Simulation summary

Mo3WSe8 (Imm2) by PBE+D3(BJ) => volume 19.8 Å³/atom
Ga4Te2SeS, atomically thin sheet, uniaxial strain of +2% parallel to the shortest primitive vector, no Poisson relaxation by PET-OMat-S (machine-learned potential) => energy relative to the unstrained cell 2.591 meV/atom, uniaxial stress, positive in tension 1.211 N/m
Al2SeS (P-6m2), -0.8% biaxial strain in the (0001) plane by PET-OMat-S+D3(BJ) (machine-learned potential) => lowest optical phonon at the zone centre (negative if imaginary) 27.42 cm⁻¹
TlIn2 (P6/mmm) by revPBE => density of states within about 0.2 eV of the Fermi level 0.511 states/eV per atom, mean Fermi velocity 9.729 10⁵ m/s
W2MoO9 (Cmmm), +1.2% (001) biaxial strain by HSE06@PBE => calculated smallest direct gap 2.460 eV
Ge3Sn (P-4m2), -2.4% uniaxial strain along [110] by GFN1-xTB (tight binding) => volume 25.9 Å³/atom
BiSbSe3 (Cm), at 6 GPa by PBE+D3(BJ) => volume 23.6 Å³/atom
V4Co3Ni5Sn4 (P-43m) by GGA-PBE (remark: doubtful: the average over energy may be far from the value at the Fermi level itself, and can even change the other way) => density of states within about 0.4 eV of the Fermi level 1.413 states/eV per atom
PbSi5N8 (R-3m) by PBEsol+D3(BJ) (remark: doubtful: it includes the strain energy of another functional's geometry) => energy of formation -0.68 eV/atom
SbNbAs2F2 (P-6m2) by r2SCAN+rVV10 => calculated band gap 0.00 eV
As2Sb2S3Te3 (C2/m) by PBE+D3(BJ) => mean distance from the As site to its 6 nearest neighbours 2.792 Å
MgNiSc4O8 (F-43m) by GGA-PBEsol => density 3.942 g/cm³, mean distance to the nearest neighbour 2.033 Å, lattice constant a 8.700 Å, mean distance from the Sc site to its 6 nearest neighbours 2.105 Å
PbSnTe2 (R-3m) by r²SCAN => volume 33.5 Å³/atom
chalcopyrite AgInSe2 (I-42d), -2% (001) biaxial strain by LDA => volume 26.4 Å³/atom; vs experiment: unstrained AgInSe2 (I-42d): volume = 27.00 Å³/atom (diffraction)
GaAlNAs (Pmc21) by MACE-MPA-0 (machine-learned potential) (remark: doubtful: it relaxed to a cell whose proportions differ from the given one's by over 8%) => lowest optical phonon at the zone centre (negative if imaginary) 85.83 cm⁻¹
CdZnSSe (P3m1) by GGA-PBEsol => lowest optical phonon at the zone centre (negative if imaginary) 44.82 cm⁻¹
LiBaP (P-62m) by HSE => calculated band gap 1.40 eV
KPtS6I (P312) by GGA-PBEsol => energy of formation 0.05 eV/atom
HfO2 (P42/nmc) by GGA-PBEsol => calculated band gap 4.55 eV; vs experiment: HfO2 (monoclinic, P21/c): band gap = 5.8 eV
TaVWN3 (Amm2) by LAK => density of states within about 0.2 eV of the Fermi level 0.422 states/eV per atom
SnGeSSe, atomically thin sheet by SCAN (remark: doubtful: it includes the strain energy of another functional's geometry) => energy of formation -0.21 eV/atom
NiPtAgAl (F-43m) by PET-OMat-S (machine-learned potential) (remark: doubtful: the cell is unstable against strain in DFT) => elastic constant C11 129.3 GPa, elastic constant C12 173.7 GPa, elastic constant C44 37.13 GPa
SnSSe (P3m1), +1.6% biaxial strain in the (0001) plane by PBE+D3(BJ) (remark: doubtful) => hole mass (harmonic mean over directions) 1.094 m_e
Cd5HgSe6 (P-3m1), at 2 GPa by HSE => calculated band gap 0.00 eV